First-principles data

| crystal | symmetry | case | experiment | method | remark | cell volume per atom [Å³ per atom] |
|---|---|---|---|---|---|---|
| tetragonal CsAuI$_3$ | - | - | volume = 41.49 Å³/atom (297 K, diffraction) | r²SCAN | - | 42.9 |
| PbGeO$_3$ (lead metagermanate) | Cm, #8 | +1% axial strain in the [100] direction | unstrained PbGeO3 (R-3): volume = 17.08 Å³/atom (293 K, diffraction) | GGA-PBE | doubtful: it relaxed to a cell whose proportions differ from the given one's by over 8% | 16.6 |